Computed values

| Crystal | Space group | System | measured | Functional | Remark | Top optical phonon [cm-1] |
|---|---|---|---|---|---|---|
| RbNbSe3 | Cmc21 | +2% biaxial strain in the (001) plane | - | PBEsol | without LO-TO splitting | 314 |
| BaAu2P2 (barium gold phosphide) | P21/m | - | - | PBEsol | without LO-TO splitting | 273 |
| Ga5AlN2P4 | P3m1 | biaxially strained by -0.8% in the (11-20) plane | - | PET-OMat-S+D3(BJ) (machine-learned potential) | without LO-TO splitting | 615 |
| CrB-type NiB | - | uniaxial ε_[010] = -4.5%, ε_⊥ = 0 | - | PBEsol | without LO-TO splitting | 834 |
| BeCd2ZnS4 (beryllium cadmium zinc sulfide) | R3m | uniaxial [11-20] strain of -1.2% | - | PBEsol | without LO-TO splitting | 603 |
| In4BiSb3 | I4mm | at 1.5 GPa | - | r²SCAN | without LO-TO splitting | 157 |
| SnCd2Zn3Te6 (tin cadmium zinc telluride) | P3m1 | - | - | PBEsol | without LO-TO splitting | 182 |
| Ba2Zn4Al2SiGe | Amm2 | -0.75% uniaxial strain along [001] | - | PET-MAD-S 1.6 (machine-learned potential) | without LO-TO splitting | 336 |
| Al2TeS | R3m | on the lattice of Ga2TeS | - | PET-OMat-S (machine-learned potential) | without LO-TO splitting | 310 |
| Sr6Bi3IBr2 | C2/m | +4.5% biaxial strain in the (001) plane, other dimensions held | - | r²SCAN | without LO-TO splitting | 122 |
| RuPSe | P21/c | at a pressure of 6 GPa | - | PET-MAD-S 1.6 (machine-learned potential) | without LO-TO splitting | 388 |
| K2TeBr4I2 | I4/m | -1.5% biaxial strain in the (001) plane | - | PBEsol | without LO-TO splitting | 183 |
| intermetallic VRh | Pm-3m | lattice fixed to that of VCo | - | HSE06 | doubtful; without LO-TO splitting | 261 |
| intermetallic NiPtAl2 | P4/mmm | uniaxial [001] strain of +1.6% | - | rVV10 | without LO-TO splitting | 324 |
| intermetallic ZrIrAuIn | F-43m | - | - | HSE06 | without LO-TO splitting | 169 |
| Ca2Au2PAs | P3m1 | at a pressure of 4 GPa | - | MACE-MPA-0 (machine-learned potential) | doubtful; without LO-TO splitting | 229 |
| intermetallic SrZn5 | F-43m | - | - | PET-OMAD-S (machine-learned potential) | without LO-TO splitting | 210 |
| MgLi2SnTe4 (magnesium lithium tin telluride) | I-4 | at a pressure of 3 GPa | - | PET-OMAD-S (machine-learned potential) | without LO-TO splitting | 396 |
| c-Zr3N4 | I-43d | (110)-plane biaxial strain: +1%, cell clamped out of plane | - | r²SCAN | without LO-TO splitting | 670 |
| intermetallic MgTi2W | P4/mmm | - | - | HSE06 | without LO-TO splitting | 303 |
| Ga3Al2N4P | Cm | +2% biaxial strain in the (010) plane | - | PBEsol | without LO-TO splitting | 646 |
| epsilon-InSe | P-6m2 | - | highest zone-centre phonon 226 cm⁻¹ (Raman scattering) | LDA | without LO-TO splitting | 231 |
| trigonal Se | P3121 | -0.75% biaxial strain in the (10-10) plane | unstrained Se (trigonal, P3121): highest zone-centre phonon 237 cm⁻¹ (A1 Raman) | vdW-DF2 | without LO-TO splitting | 199 |
| MgHg2Zn2S5 | I-4m2 | - | - | r²SCAN | without LO-TO splitting | 382 |
| PbSnTe2 (lead tin telluride) | R3m | uniaxial [1-100] strain of -1.2% | unstrained Pb0.5Sn0.5Te (alloy, cubic rocksalt, Fm-3m): highest zone-centre phonon 41.13 cm⁻¹ (300 K, inelastic neutron scattering) | HSE06 | without LO-TO splitting | 141 |
| InGa3P2Sb2 | R3m | strained +1.5% in shear between [11-20] and [1-100] | - | r²SCAN | without LO-TO splitting | 356 |
| Ga2AlBSb4 | P3m1 | biaxially strained by -1% in the (0001) plane | - | MACE-MPA-0 (machine-learned potential) | without LO-TO splitting | 450 |
| intermetallic In4Bi | P-3m1 | uniaxial [1-100] strain of +0.8% | - | r²SCAN | without LO-TO splitting | 112 |
| intermetallic Ta2Mo | P-3m1 | - | - | EAM (force field) | without LO-TO splitting | 213 |
| intermetallic Sc2Ag3 | I4/mmm | - | - | GAM | without LO-TO splitting | 205 |
| intermetallic NbTaW4 | Cmmm | - | - | PET-OMAD-S (machine-learned potential) | without LO-TO splitting | 223 |
| In4PAsSb2 | Pmm2 | - | - | PET-OMat-S (machine-learned potential) | without LO-TO splitting | 265 |